[DFT-PBEsol] Mn3Pt [R-3m]: density of states within about 0.4 eV of the Fermi level = 1.336 states/eV per atom, spin polarisation near the Fermi level = 9.62 %, largest spin moment on one atom = 0.534 μB [experimental value: Mn3Pt (Pm-3m): ordered moment 3 μB (for Mn, 77 K, neutron powder diffraction)]
[DFT-PBEsol] B1 scandium monoselenide, +2% biaxial strain in the (001) plane: calculated band gap = 0.00 eV
[DFT (LDA)] ScAgSn2 [P4/mmm] (remark: doubtful: it includes the strain energy of another functional's geometry): formation energy = -0.41 eV/atom
[DFT (LDA)] Cr2Zn [I4/mmm] (remark: not the ground state; doubtful): volume = 11.7 Å³/atom
[DFT-HSE06] Hf2GeSiO8 [Cmm2], on the lattice of Hf2SnSiO8: mean distance to the nearest neighbour = 1.901 Å, mean distance from the Ge site to its 6 nearest neighbours = 1.958 Å
[MACE-MPA-0 (machine-learned potential)] MgSc2InN [P4/mmm] (remark: without LO-TO splitting): highest zone-center phonon = 301 cm-1
[DFT-HSE06] L12 NiPt3 [Pm-3m] (remark: doubtful): volume = 14.4 Å³/atom
[DFT-PBEsol] AlIn3P3Sb [Pm], +1.2% uniaxial strain along [100] (remark: doubtful: the gap is so narrow that the bands may be crossed or inverted): calculated smallest direct gap = 0.147 eV